## BaCoO2H in P4/mmm
r2SCAN results
remark: doubtful
elastic stiffness coefficient c11: 142.1 GPa
elastic stiffness coefficient c12: 188.1 GPa
elastic stiffness coefficient c13: 85.70 GPa
elastic stiffness coefficient c33: 153.0 GPa
elastic stiffness coefficient c44: 89.35 GPa

## Si2H7NS in Cc, +1.5% biaxial strain in the (001) plane, other dimensions held
HSE06 results
average electron effective mass: 0.58 mₑ

## HfTa2WO10 in P4, at 10 GPa
HSE06 results
computed E_g (direct): 3.405 eV
median optical transition energy: 9.677 eV

## NO2SrTa in Ima2, No. 46, -1.5% equibiaxial strain in (001)
PBEsol results
atomic volume: 12.7 Å³/atom

## PbSnZnSe3 in P3m1
HSE06 results
computed E_g (direct): 1.710 eV

## Mn4TaTi in P-3m1, No. 164
SevenNet-0 (machine-learned potential) results
elastic stiffness coefficient c44: 32.68 GPa
Hill-averaged Poisson ratio: 0.413
longitudinal acoustic velocity (polycrystalline average): 5.125 km s⁻¹
transverse sound velocity v_t of the polycrystalline aggregate: 1.975 km s⁻¹
elastic-constant Debye temperature T_D: 283.9 K

## CEuPt2 in P6222, No. 180
PBE+U results
atomic volume: 17.1 Å³/atom

## AgBaNaSe2 in Cmme, No. 67
HSE06 results
computed E_g (direct): 2.024 eV
G_VRH: 14.25 GPa
VRH Young's modulus: 37.58 GPa
Hill-averaged Poisson ratio: 0.318
longitudinal acoustic velocity (polycrystalline average): 3.203 km s⁻¹
transverse sound velocity v_t of the polycrystalline aggregate: 1.654 km s⁻¹

## CGe13Si2 in P3m1
HSE06 results
near-Fermi-level density of states (DOS, window half-width ≈ 0.4 eV): 0.038 states/eV per atom

## Ca2RuPdZn in Imm2
MACE-MPA-0 (machine-learned potential) results
atomic volume: 21.3 Å³/atom

## SbSc in P213, No. 198
M06-SX results
atomic volume: 23.6 Å³/atom
observed: SbSc (Fm-3m): volume = 25.14 Å³/atom (diffraction)

## fcc Xe in Fm-3m
rVV10 results
average electron effective mass: 0.35 mₑ

## InYZn in P63/mmc, No. 194
HSE06 results
remark: doubtful: it includes the strain energy of another functional's geometry
relative energy E_rel (reference: C2/m structure): -25.94 meV per atom

## Hf4NiP in P4/mcc
r2SCAN results
near-Fermi-level density of states (DOS, window half-width ≈ 0.4 eV): 0.755 states/eV per atom

## HgMn2STe4Zn2 in P1, No. 1
r2SCAN results
heat of formation: -0.56 eV/atom

## C5H5BrClN in Pca21
HSE06+D3(BJ) results
computed band gap: 4.09 eV

## AgCsSe2Zn in Cmme, No. 67, fixed CsAuZnSe2 cell
r2SCAN results
average electron effective mass: 0.28 mₑ

## CuFe4Ta5 in P4/mmm, No. 123, fixed Hf5Fe4Cu cell
HSEsol results
magnetization M: 0.53 μB/atom

## Ti3VMo4Pd4 in Amm2
HSE06 results
near-Fermi-level density of states (DOS, window half-width ≈ 0.4 eV): 0.474 states/eV per atom

## CdLi2S2Se2Si in C2, No. 5
PET-MAD-S 1.6 (machine-learned potential) results
atomic volume: 22.1 Å³/atom

## AgAl2LiSe8Sn2 in Imm2, No. 44
PBEsol results
computed E_g (direct): 0.241 eV

## Al2Ga4PSb5 in P3m1, No. 156
PBEsol results
heat of formation: -0.13 eV/atom

## Ba2F12HfZr in C222, No. 21, +0.5% equibiaxial strain in (100)
HSE06 results
lattice constant a: 7.611 Å
unit-cell parameter b: 11.43 Å
cell parameter along the c axis: 5.564 Å
D_calc: 5.302 g/cc
⟨d_NN⟩: 2.149 Å
minimum first-shell coordination distance d_min of Zr: 2.036 Å

## Au3In2Pd3 in Pmmm, No. 47
r2SCAN results
heat of formation: -0.39 eV/atom

## Al2Au2CoMnTi2 in P-4m2, No. 115
PBEsol+DMFT results
largest screened d-shell local moment in the paramagnetic phase: 0.987 μB
largest instantaneous d-shell magnetic moment: 2.196 μB
quasiparticle mass renormalization: 1.719

## monoclinic Cu2SiS3 in Cc, +3% biaxial strain in the (001) plane
r²SCAN+D3(BJ)-ATM results
average electron effective mass: 0.24 mₑ

## Ta2NbIr3Ga3 in Amm2
PET-MAD-S 1.6 (machine-learned potential) results
atomic volume: 15.5 Å³/atom

## Re2S4Se2W in P-6m2, No. 187
HSEsol results
remark: doubtful: a missing or small moment may come from starting with too little spin, or none
largest atomic spin magnetic moment: 0.010 μB

## Bi4Br3Ca4IO8 in Cm, No. 8
r2SCAN results
computed E_g (direct): 3.843 eV

## MnO3Zr in R3c, No. 161, +0.75% equibiaxial strain in (0001)
PET-OMat-S (machine-learned potential) results
elastic strain energy: 1.172 meV per atom
average of the two in-plane principal stresses (tension taken as positive): 2.051 GPa

## AsS2Sb2 in C2/m, No. 12, +1.5% equibiaxial strain in (100)
MN12-SX results
computed band gap: 1.03 eV

## Cl4KLa in P4/mmm, No. 123, fixed KLaBr4 cell
LDA+SOC results
computed E_g (direct): 3.048 eV